Simulation summary

PBE+D3(BJ) predicts that a sheet of Bi2OTe2 has a calculated band gap of 0.52 eV.
GGA-PBE gives In2GaAs3 (I-4m2) a volume of 28.1 Å³/atom.
LDA predicts that Ag2Hg (P63/mmc) has a density of states within about 0.2 eV of the Fermi level of 0.312 states/eV per atom.
PET-OMAD-S (machine-learned potential) predicts that ZrGeSi4N8 (No. 160) has an elastic constant C44 of 171.6 GPa, a Poisson's ratio (Hill average) of 0.215, a longitudinal speed of sound in a polycrystal of 10.03 km/s, a transverse speed of sound in a polycrystal of 6.040 km/s and an elastic Debye temperature of 939.4 K.
GGA-PBE gives ZnMgO2 (No. 123) (ε = +3% along [110], all other strain components zero) a calculated smallest direct gap of 2.300 eV. When ZnMgO2 (alloy, P63mc) is measured, the band gap is 4.5 eV (film).
GGA-PBE predicts that AlInB2N4 (No. 6) (biaxial ε∥ = +1%, (010) plane) has a volume of 10.7 Å³/atom.
rigid-ion Morse (force field) gives Al3ScO6 (No. 155) (R32-type order, 50% pairs of dissimilar atoms) a transverse speed of sound in a polycrystal of 5.087 km/s and an elastic Debye temperature of 807.2 K.
GGA-PBE gives hcp Pt (remark: doubtful: it includes the strain energy of another functional's geometry) an energy relative to the fcc structure of 58.28 meV/atom.
r²SCAN predicts that tetrataenite (FeNi) (+2% biaxial (001) strain at constant perpendicular cell length) has a magnetic moment of 1.77 μB/atom. In experiments on unstrained Fe0.5Ni0.5 (alloy, Fm-3m), the saturation moment per atom is 1.69 μB (experimental value quoted from Swartzendruber et al.).
HSE03 gives V2SSe3 (P3m1) a largest spin moment on one atom of 1.110 μB.
LDA predicts that ZnSnS2 (No. 6) (ε = +2% along [100], all other strain components zero) has a calculated band gap of 0.00 eV.
PBE+rVV10L predicts that PbSnO2 (Cmc21) has an electron effective mass of 0.27 m_e.
PBE+D3(BJ) predicts that Ba3NBi (No. 221) has a volume of 34.6 Å³/atom.
SevenNet-l3i5 (machine-learned potential) gives Ti2SnSrO6 (No. 123) a lowest optical phonon at the zone centre (negative if imaginary) of -178.6 cm⁻¹.
SevenNet-l3i5 (machine-learned potential) gives Cr3AlB4 (Pmmm) (+3% uniaxial strain along [010]) a volume of 8.8 Å³/atom. Experiment gives unstrained Cr3AlB4 (Pmmm) a volume of 8.83 Å³/atom (diffraction).
optB86b-vdW predicts that BiPtLu (No. 131) (remark: doubtful: it includes the strain energy of another functional's geometry) has an energy relative to the F-43m order of 287.9 meV/atom.